Calculations on AlB5As6 (Pm) with rev-vdW-DF2 yield a shortest distance from As to its first shell of neighbours of 2.051 Å and a longest distance from As to its first shell of neighbours of 2.378 Å.

Calculations on rock-salt ZnO (Fm-3m) (-3% biaxial strain in the (110) plane) with SevenNet-l3i5 (machine-learned potential) yield a volume of 9.9 Å³/atom. In the lab, unstrained ZnO (P63mc) shows a volume of 11.90 Å³/atom (293 K, diffraction).

With DFT (PBEsol), we obtain for MnVSi2 (P21) a density of states within about 0.2 eV of the Fermi level of 0.799 states/eV per atom, a spin polarisation near the Fermi level of 2.21 % and a largest spin moment on one atom of 0.692 μB.

With r2SCAN0, we obtain for K6MnSe4 (P63mc) (spins alternating (0001) planes) a theoretical smallest direct gap of 3.519 eV and a largest spin moment on one atom of 4.483 μB.

Calculations on La2MnAlO6 (P4/mmm) (under 4 GPa) with HSE06 hybrid DFT yield a largest spin moment on one atom of 3.339 μB.

Calculations on Sn2InTaO6 (P4/mmm) with DFT (PBE) yield a formation energy of -1.68 eV/atom.

With rev-vdW-DF2, we obtain for hydrogen chloride (HCl) (Cmc21) a lattice constant b of 4.908 Å, a lattice constant c of 5.121 Å, a density of 1.617 g/cm³ and a mean distance to the nearest neighbour of 1.326 Å. Experiment gives it b = 5.082 Å (powder, 92.4 K, X-ray diffraction, on the paper's own axes) and a density of 1.56 g/cm³ (solid, corrected to 0 K).

With HSE06@PBE, we obtain for In3P2As (Cm) (Cm chemical order, 44% hetero-pairs) a theoretical smallest direct gap of 0.890 eV.